Computed values

1. trigonal Mn$_6$AgCu$_2$O$_{12}$ (space group No. 147): PBE+U net magnetization 1.00 μB per atom
2. orthorhombic CaMgMn$_2$Bi$_4$ (space group No. 25), at 6 GPa: r²SCAN net magnetization 0.00 μB per atom
3. β-FeB, spins alternating (010) planes: PW91 net magnetization 0.00 μB per atom; vs experimental value: FeB (Pnma): saturation moment per atom = 0.56 μB (extrapolated to 0 K)
4. spinel CuV$_2$S$_4$, at 1.5 GPa: vdW-DF-cx net magnetization 0.39 μB per atom
5. cubic double perovskite Ba$_2$CaOsO$_6$, at 3 GPa: LDA net magnetization 0.09 μB per atom
6. tetragonal Nb$_4$NiP (space group No. 124): PBE net magnetization 0.00 μB per atom
7. tetragonal K$_4$CuMnF$_8$ (space group No. 123): r²SCAN net magnetization 0.42 μB per atom
8. tetragonal FeBr$_2$ (space group No. 136): PBE (remark: not the ground state) net magnetization 1.33 μB per atom; vs experimental value: FeBr2 (P-3m1): saturation moment per atom = 1.416 μB (in a saturating field, 4.2 K, magnetization above the metamagnetic transition at 3.15 T)
9. monoclinic Cr$_5$Tl$_7$O$_{12}$ (space group No. 12): PBE+U net magnetization 0.62 μB per atom
10. cubic RuWNiAl (space group No. 216), on the lattice of RuCoNiAl: r²SCAN net magnetization 0.00 μB per atom
11. orthorhombic FeGeSi (space group No. 69), +3% biaxial strain in the (001) plane, other dimensions held: PBEsol net magnetization 0.00 μB per atom
12. tetragonal La$_2$VCrO$_6$ (space group No. 123): TPSS net magnetization 0.50 μB per atom
13. tetragonal NiF$_2$ (space group No. 136), on the lattice of MnF2: PBE net magnetization 0.00 μB per atom
14. rhombohedral Li$_3$Ru$_3$PdO$_8$ (space group No. 166): SCAN (remark: doubtful: the run may have ended in a false, metastable or unconverged electronic or spin state) net magnetization 0.00 μB per atom
15. L12 Pt$_3$Fe (space group No. 221): PBE (remark: not the ground state) net magnetization 1.08 μB per atom; vs experimental value: Pt3Fe (disordered fcc, Fm-3m): saturation moment per atom = 1 μB (disordered by cold working, low temperature)
16. tetragonal Sr$_2$NiMoO$_6$ (space group No. 87): PBEsol+U (remark: not the ground state) net magnetization 0.20 μB per atom